DFT results

According to a learned potential, on a structure that the potential relaxed and DFT didn't, HfAs (Fm-3m) has a mean atomic volume of the structure optimised with a machine-learned potential and not with DFT of 19.52 Å³ per atom, a MLIP formation energy (MLIP-relaxed structure, no DFT relaxation) of -1.103 eV/atom and a ΔE_MLIP vs. competing phases (MLIP-relaxed, not DFT-relaxed) of 81 meV/atom. According to a learned potential, on a structure that the potential relaxed and DFT didn't, MoGaSi2P5 (P3m1) has a mean atomic volume of the structure optimised with a machine-learned potential and not with DFT of 18.70 Å³ per atom, a MLIP formation energy (MLIP-relaxed structure, no DFT relaxation) of -0.281 eV/atom and a ΔE_MLIP vs. competing phases (MLIP-relaxed, not DFT-relaxed) of 98 meV/atom. At the a learned potential, on a structure that the potential relaxed and DFT didn't level, YScNbH3 (P4/nmm) shows a mean atomic volume of the structure optimised with a machine-learned potential and not with DFT of 12.98 Å³ per atom, a MLIP formation energy (MLIP-relaxed structure, no DFT relaxation) of -0.492 eV/atom and a ΔE_MLIP vs. competing phases (MLIP-relaxed, not DFT-relaxed) of 75 meV/atom. At the a learned potential, on a structure that the potential relaxed and DFT didn't level, Na2PtP (R3m) shows a mean atomic volume of the structure optimised with a machine-learned potential and not with DFT of 18.62 Å³ per atom, a MLIP formation energy (MLIP-relaxed structure, no DFT relaxation) of -0.390 eV/atom and a ΔE_MLIP vs. competing phases (MLIP-relaxed, not DFT-relaxed) of 101 meV/atom. According to a learned potential, on a structure that the potential relaxed and DFT didn't, LaBi3S6 (P21/m) has a mean atomic volume of the structure optimised with a machine-learned potential and not with DFT of 24.42 Å³ per atom, a MLIP formation energy (MLIP-relaxed structure, no DFT relaxation) of -0.844 eV/atom and a ΔE_MLIP vs. competing phases (MLIP-relaxed, not DFT-relaxed) of 19 meV/atom. According to a learned potential, on a structure that the potential relaxed and DFT didn't, Mg3Ti5C2O4 (R-3m) has a mean atomic volume of the structure optimised with a machine-learned potential and not with DFT of 10.77 Å³ per atom, a MLIP formation energy (MLIP-relaxed structure, no DFT relaxation) of -1.984 eV/atom and a ΔE_MLIP vs. competing phases (MLIP-relaxed, not DFT-relaxed) of 71 meV/atom. According to a learned potential, on a structure that the potential relaxed and DFT didn't, Na4In5Sn29 (F-43m) has a mean atomic volume of the structure optimised with a machine-learned potential and not with DFT of 35.09 Å³ per atom, a MLIP formation energy (MLIP-relaxed structure, no DFT relaxation) of -0.004 eV/atom and a ΔE_MLIP vs. competing phases (MLIP-relaxed, not DFT-relaxed) of 72 meV/atom. According to a learned potential, on a structure that the potential relaxed and DFT didn't, KLuBeS3 (Cmcm) has a mean atomic volume of the structure optimised with a machine-learned potential and not with DFT of 22.11 Å³ per atom, a MLIP formation energy (MLIP-relaxed structure, no DFT relaxation) of -1.828 eV/atom and a ΔE_MLIP vs. competing phases (MLIP-relaxed, not DFT-relaxed) of 58 meV/atom. According to a learned potential, on a structure that the potential relaxed and DFT didn't, Hf17Pd17Sn16H4 (I-4) has a mean atomic volume of the structure optimised with a machine-learned potential and not with DFT of 19.52 Å³ per atom, a MLIP formation energy (MLIP-relaxed structure, no DFT relaxation) of -0.714 eV/atom and a ΔE_MLIP vs. competing phases (MLIP-relaxed, not DFT-relaxed) of 61 meV/atom. At the a learned potential, on a structure that the potential relaxed and DFT didn't level, Li12BaIn (Fm-3c) shows a mean atomic volume of the structure optimised with a machine-learned potential and not with DFT of 23.74 Å³ per atom, a MLIP formation energy (MLIP-relaxed structure, no DFT relaxation) of -0.058 eV/atom and a ΔE_MLIP vs. competing phases (MLIP-relaxed, not DFT-relaxed) of 30 meV/atom. At the a learned potential, on a structure that the potential relaxed and DFT didn't level, ScTi3Be2Si4 (Cm) shows a mean atomic volume of the structure optimised with a machine-learned potential and not with DFT of 13.83 Å³ per atom, a MLIP formation energy (MLIP-relaxed structure, no DFT relaxation) of -0.583 eV/atom and a ΔE_MLIP vs. competing phases (MLIP-relaxed, not DFT-relaxed) of 40 meV/atom. At the a learned potential, on a structure that the potential relaxed and DFT didn't level, Y2Sc2GeC2 (I4mm) shows a mean atomic volume of the structure optimised with a machine-learned potential and not with DFT of 18.36 Å³ per atom, a MLIP formation energy (MLIP-relaxed structure, no DFT relaxation) of -0.499 eV/atom and a ΔE_MLIP vs. competing phases (MLIP-relaxed, not DFT-relaxed) of 259 meV/atom. According to a learned potential, on a structure that the potential relaxed and DFT didn't, Hf3Sn (Pm-3n) has a mean atomic volume of the structure optimised with a machine-learned potential and not with DFT of 21.50 Å³ per atom, a MLIP formation energy (MLIP-relaxed structure, no DFT relaxation) of -0.278 eV/atom and a ΔE_MLIP vs. competing phases (MLIP-relaxed, not DFT-relaxed) of 64 meV/atom. According to a learned potential, on a structure that the potential relaxed and DFT didn't, GaAlTe2 (I4cm) has a mean atomic volume of the structure optimised with a machine-learned potential and not with DFT of 27.57 Å³ per atom, a MLIP formation energy (MLIP-relaxed structure, no DFT relaxation) of -0.423 eV/atom and a ΔE_MLIP vs. competing phases (MLIP-relaxed, not DFT-relaxed) of 51 meV/atom. According to a learned potential, on a structure that the potential relaxed and DFT didn't, SnF2 (Pbcn) has a mean atomic volume of the structure optimised with a machine-learned potential and not with DFT of 16.87 Å³ per atom, a MLIP formation energy (MLIP-relaxed structure, no DFT relaxation) of -2.372 eV/atom and a ΔE_MLIP vs. competing phases (MLIP-relaxed, not DFT-relaxed) of -20 meV/atom. In the lab, SnF2 (C2/c) shows a formation enthalpy of -2.24 eV/atom (298.15 K). In the lab, SnF2 (P212121) shows a volume of 18.11 Å³/atom (diffraction). According to a learned potential, on a structure that the potential relaxed and DFT didn't, Ru2BH2 (P63/mmc) has a mean atomic volume of the structure optimised with a machine-learned potential and not with DFT of 7.88 Å³ per atom, a MLIP formation energy (MLIP-relaxed structure, no DFT relaxation) of 0.021 eV/atom and a ΔE_MLIP vs. competing phases (MLIP-relaxed, not DFT-relaxed) of 162 meV/atom. At the a learned potential, on a structure that the potential relaxed and DFT didn't level, MoBeGa2 (I4/mmm) shows a mean atomic volume of the structure optimised with a machine-learned potential and not with DFT of 13.19 Å³ per atom, a MLIP formation energy (MLIP-relaxed structure, no DFT relaxation) of -0.188 eV/atom and a ΔE_MLIP vs. competing phases (MLIP-relaxed, not DFT-relaxed) of 39 meV/atom. According to a learned potential, on a structure that the potential relaxed and DFT didn't, Zr2NF2 (R-3m) has a mean atomic volume of the structure optimised with a machine-learned potential and not with DFT of 13.14 Å³ per atom, a MLIP formation energy (MLIP-relaxed structure, no DFT relaxation) of -2.588 eV/atom and a ΔE_MLIP vs. competing phases (MLIP-relaxed, not DFT-relaxed) of 189 meV/atom. According to a learned potential, on a structure that the potential relaxed and DFT didn't, BaSn4Sb5 (R-3m) has a mean atomic volume of the structure optimised with a machine-learned potential and not with DFT of 30.32 Å³ per atom, a MLIP formation energy (MLIP-relaxed structure, no DFT relaxation) of -0.219 eV/atom and a ΔE_MLIP vs. competing phases (MLIP-relaxed, not DFT-relaxed) of 88 meV/atom. At the a learned potential, on a structure that the potential relaxed and DFT didn't level, SrMg2Pd3 (P6/mmm) shows a mean atomic volume of the structure optimised with a machine-learned potential and not with DFT of 19.48 Å³ per atom, a MLIP formation energy (MLIP-relaxed structure, no DFT relaxation) of -0.626 eV/atom and a ΔE_MLIP vs. competing phases (MLIP-relaxed, not DFT-relaxed) of 79 meV/atom. At the a learned potential, on a structure that the potential relaxed and DFT didn't level, NbSiS4 (P-3m1) shows a mean atomic volume of the structure optimised with a machine-learned potential and not with DFT of 18.32 Å³ per atom, a MLIP formation energy (MLIP-relaxed structure, no DFT relaxation) of -0.899 eV/atom and a ΔE_MLIP vs. competing phases (MLIP-relaxed, not DFT-relaxed) of 82 meV/atom. According to a learned potential, on a structure that the potential relaxed and DFT didn't, BeP2O6 (C2/m) has a mean atomic volume of the structure optimised with a machine-learned potential and not with DFT of 15.33 Å³ per atom, a MLIP formation energy (MLIP-relaxed structure, no DFT relaxation) of -2.615 eV/atom and a ΔE_MLIP vs. competing phases (MLIP-relaxed, not DFT-relaxed) of 33 meV/atom. As measured, BeP2O6 (P21/c) has a volume of 11.51 Å³/atom (diffraction). According to a learned potential, on a structure that the potential relaxed and DFT didn't, K2Hg3Sn2F12 (C2/m) has a mean atomic volume of the structure optimised with a machine-learned potential and not with DFT of 16.50 Å³ per atom, a MLIP formation energy (MLIP-relaxed structure, no DFT relaxation) of -2.375 eV/atom and a ΔE_MLIP vs. competing phases (MLIP-relaxed, not DFT-relaxed) of 12 meV/atom. At the a learned potential, on a structure that the potential relaxed and DFT didn't level, Li2Be3Si (Cmcm) shows a mean atomic volume of the structure optimised with a machine-learned potential and not with DFT of 10.98 Å³ per atom, a MLIP formation energy (MLIP-relaxed structure, no DFT relaxation) of -0.001 eV/atom and a ΔE_MLIP vs. competing phases (MLIP-relaxed, not DFT-relaxed) of 146 meV/atom.